Simulation summary

crystal & symmetry & case & measured & method & remark & calculated bandgap [eV] \\
\hline
(11-20) CdZnSeTe surface & R3m, #160 & 6.4 Å film & - & GLLB-SC & - & 2.80 \\
Ga5P2As3 & Imm2, #44 & - & GaAs0.6P0.4 (alloy, F-43m): band gap 1.91 eV (300 K) & HSE06@PBE & - & 1.81 \\
(100) beta-InGaO3 surface & - & 6.5 Å film & bulk InGaO3 (β-Ga2O3 type, C2/m): band gap 3.3 eV (approximate) & HSE06@PBE & doubtful: differences from other cells or methods may come from unequal k-meshes, smearings or other settings & 3.39 \\
(111) alpha-tungsten surface & - & 3.6 Å film & bulk W (Im-3m): band gap 0 eV (a metal, no gap) & LDA (VWN) & - & 0.00 \\
BeHgZnTe3 & Cm & (010) surface, 8.5 Å film & - & DFT (PBEsol) & - & 1.56 \\
(11-20) Li2Zn2PAs surface & R3m, #160 & 8.3 Å film & - & HSE06 hybrid DFT & - & 1.94 \\
Sc2TaNbO8 & C222, #21 & - & - & DFT (PBE) & - & 2.43 \\
Mg2SnZnO4 & P4/mmm, #123 & - & - & DFT (PBEsol) & - & 0.00 \\
PtCo3 & Cmmm, #65 & - & - & optB86b-vdW & - & 0.00 \\
(100) Cs2TiBrICl4 surface & I4mm, #107 & 14.8 Å film & - & DFT (PBE) & - & 1.29 \\
ZrVWC2 & R3m & (11-20) surface, 7.7 Å film & - & r2SCAN meta-GGA & - & 0.00 \\
ZrTi2N3 & C2/c & - & - & DFT (PBEsol) & - & 0.00 \\
(010) GaAl2Bi3 surface & Imm2, #44 & 6.7 Å film & - & r2SCAN meta-GGA & - & 0.00 \\
Y3In3GaAlN8 & C222, #21 & - & - & revTPSS & - & 0.72 \\
Hf2N2O & C2/c & (001) surface, 9.6 Å film & - & DFT (PBEsol) & - & 0.72 \\
2H-lead diiodide & - & - & band gap 2.3 eV & HSE06+D3(BJ) & - & 2.89 \\
Ca2I3Br & C2/m, #12 & - & - & HSE06@PBE & - & 4.83 \\
Si2GeSn & R3m & (11-20) surface, 4.1 Å film, hydrogen-capped & - & DFT (PBE) & - & 1.99 \\
ZnTe & F-43m & (110) surface, 8.5 Å film & bulk ZnTe (F-43m): band gap 2.26 eV (298 K) & HSE06@PBE & - & 2.72 \\
IrCuAl4 & I422 & - & - & vdW-DF-cx & - & 0.00 \\
wurtzite AlAs & P63mc & (10-10) surface, 14.0 Å film & bulk AlAs (F-43m): band gap 2.16 eV & HSE06@PBE & - & 2.17 \\
AlGaB2N4 & Amm2, #38 & - & - & DFT (PBEsol) & - & 2.99 \\
zinc-blende GaN & F-43m & - & band gap 3.3 eV (zincblende, low temperature) & HSE06 hybrid DFT & - & 2.79 \\
(010) Mg2CdZn2Te5 surface & Imm2, #44 & 4.4 Å film & - & r2SCAN meta-GGA & - & 2.55 \\
CdI2-type hafnium diselenide & - & - & band gap 1.13 eV (1T octahedral layered) & HSE06@PBE & - & 1.26 \\
(0001) rh-indium sesquioxide surface & - & 9.7 Å film & bulk In2O3 (corundum (α), R-3c): optical gap 3.7 eV & HSE06@PBE & - & 2.80 \\
NiCr2Se4 & Fd-3m, #227 & - & - & DFT (PBE) & doubtful & 0.00 \\
Al2TeSe & R3m, #160 & freestanding sheet, 1 layer & - & r2SCAN+rVV10 & - & 1.85 \\
GeSiP2 & Cm & - & - & PBE0@PBE & - & 1.33 \\
Au3Bi & Pmmn & (100) surface, 6.8 Å film & - & DFT (PBEsol) & - & 0.00 \\
diamond-cubic Ge & Fd-3m & (110) surface, 10.2 Å film, hydrogen-capped & - & DFT (PBE) & - & 0.61 \\
(010) GeSi2N4 surface & P2_1/m, #11 & 4.4 Å film & - & HSE06@PBE & - & 1.84 \\